Simulation summary

* Cd3HgTe4 (space group P-43m): r2SCAN shear modulus (Hill average) 14.01 GPa, Young's modulus (Hill average) 37.65 GPa, energy of mixing from HgTe and CdTe in the F-43m structure 3.432 meV/atom, Poisson's ratio (Hill average) 0.344, longitudinal speed of sound in a polycrystal 3.092 km/s, transverse speed of sound in a polycrystal 1.508 km/s
* monoclinic BiSbSeTe2 (space group #12): PET-MAD-S 1.6+D3(BJ) (machine-learned potential) shear modulus (Hill average) 14.61 GPa, Young's modulus (Hill average) 36.62 GPa, Poisson's ratio (Hill average) 0.254
* orthorhombic B4C2Fe3Lu2Ni (space group #21): PET-OMat-S (machine-learned potential) shear modulus (Hill average) 72.82 GPa, Young's modulus (Hill average) 192.5 GPa, highest zone-centre vibration of the computed cell 1279 cm⁻¹, energy of mixing from LuNi2B2C and LuFe2B2C in the I4/mmm structure 13.49 meV/atom, Poisson's ratio (Hill average) 0.322, longitudinal speed of sound in a polycrystal 5.768 km/s
* rhombohedral GeMgO6SiZn (space group #146): rigid-ion Morse (force field) shear modulus (Hill average) 89.88 GPa, Young's modulus (Hill average) 234.4 GPa, elastic constant C11 390.5 GPa, elastic constant C12 163.5 GPa, elastic constant C13 91.22 GPa, elastic constant C33 339.1 GPa
* orthorhombic InN3ScY (space group #44): SevenNet-l3i5 (machine-learned potential) shear modulus (Hill average) 87.88 GPa, Young's modulus (Hill average) 223.8 GPa, Poisson's ratio (Hill average) 0.273, longitudinal speed of sound in a polycrystal 6.792 km/s, transverse speed of sound in a polycrystal 3.796 km/s, elastic Debye temperature 532.4 K
* monoclinic Al4As2GaInP4 (space group #5): PET-OMAD-S (machine-learned potential) shear modulus (Hill average) 37.78 GPa, Young's modulus (Hill average) 96.93 GPa, highest zone-centre vibration of the computed cell 417.8 cm⁻¹, energy of mixing from GaAl2P2As and InAl2P2As in the Imm2 structure 0.994 meV/atom, Poisson's ratio (Hill average) 0.283, Vickers hardness (empirical estimate) 5.705 GPa
* orthorhombic NbO4W (space group #65): PET-OMAD-S (machine-learned potential) shear modulus (Hill average) 114.6 GPa, Young's modulus (Hill average) 300.2 GPa
* zinc-blende mercury(II) selenide: LDA (remark: doubtful) shear modulus (Hill average) 12.16 GPa, Young's modulus (Hill average) 34.08 GPa, elastic constant C11 64.84 GPa, elastic constant C12 53.99 GPa, elastic constant C44 20.68 GPa, Poisson's ratio (Hill average) 0.401; vs expt.: shear modulus 14.8 GPa (isotropic average of measured elastic constants), C11 59.5 GPa (300 K, 10 MHz ultrasonic pulse-echo), C12 44 GPa (300 K), C44 22.7 GPa (zinc blende, 292 K, ultrasound), Poisson's ratio 0.361 (isotropic average of measured elastic constants)
* AlB2-type yttrium diboride: PET-OMAD-S (machine-learned potential) shear modulus (Hill average) 139.6 GPa, Young's modulus (Hill average) 321.5 GPa, elastic constant C11 329.1 GPa, elastic constant C12 50.50 GPa, elastic constant C13 78.29 GPa, elastic constant C33 312.6 GPa
* monoclinic O14S2Si4SnZr3 (space group #6): MACE-MPA-0 (machine-learned potential) shear modulus (Hill average) 47.85 GPa, Young's modulus (Hill average) 125.3 GPa, highest zone-centre vibration of the computed cell 966.3 cm⁻¹, energy of mixing from Zr2Si2SO7 and Sn2Si2SO7 in the Cm structure -3.647 meV/atom, Poisson's ratio (Hill average) 0.310, longitudinal speed of sound in a polycrystal 6.399 km/s
* tetragonal CdP2 (cadmium diphosphide) (space group #98): PET-OMat-S+D3(BJ) (machine-learned potential) shear modulus (Hill average) 24.47 GPa, Young's modulus (Hill average) 62.83 GPa, elastic constant C11 53.24 GPa, elastic constant C12 40.63 GPa, elastic constant C13 39.98 GPa, elastic constant C33 107.0 GPa
* cubic inverse perovskite Ca3GeO: MACE-MPA-0 (machine-learned potential) shear modulus (Hill average) 46.26 GPa, Young's modulus (Hill average) 110.8 GPa, elastic constant C11 114.8 GPa, elastic constant C12 34.36 GPa, elastic constant C44 50.79 GPa, Poisson's ratio (Hill average) 0.198